Computed values

Q: What does PBEsol give for BaRbAs [P4/nmm, #129] (remark: without LO-TO splitting)?
A: The maximum zone-center phonon frequency (no LO-TO splitting) is 120 1/cm.

Task: estimate the LDA result for Al2InNAs2 [Cm, #8] (under an applied pressure of 4 GPa).
Answer: average DOS within approximately ±0.2 eV of the Fermi level 0.084 states/eV per atom

Q: What does r2SCAN give for orthorhombic ZnGeN2 [Pna21] (-2% uniaxial strain along [100])?
A: The computed energy band gap is 2.27 eV.
Experiment gives unstrained ZnGeN2 (orthorhombic, Pna21) a band gap of 3.3 eV (direct).

Task: estimate the r2SCAN result for ordered Ta0.5Nb0.5Pd2 [Pmmm, #47].
Answer: λ_ep 0.446 and electronic mean free path ℓ at room temperature 7.628 nm

Q: What does MACE-MPA-0 (machine-learned potential) give for V2MoFe [F-43m]?
A: The longitudinal sound velocity v_l (polycrystalline) is 6.430 km/s, the aggregate shear-wave velocity V_S is 2.854 km/s and the Θ_D (elastic) is 402.9 K.

Q: What does HSE06 give for Cu2CaSe2 [P-3m1, #164] (remark: without LO-TO splitting)?
A: The maximum zone-center phonon frequency (no LO-TO splitting) is 215 1/cm.

Task: estimate the PBEsol result for CaCu2GeSi [I4mm].
Answer: second-order elastic constant C33 173.9 GPa, second-order elastic constant C44 53.83 GPa, ħω_p (directional average) 5.963 eV, intraband plasma energy for polarisation parallel to the basal plane 5.482 eV, c-axis Drude plasma frequency 6.823 eV and (ρλ)_avg over directions 12.10 10⁻¹⁶ Ω m²

Q: What does HSE06+D3(BJ) give for 1T-titanium diselenide (uniaxial [1-100] strain of +2.4%)?
A: The computed energy band gap is 0.00 eV.
As measured, unstrained TiSe2 (1T, normal state (1x1x1), P-3m1) has a band gap of 0.08 eV (300 K, ARPES).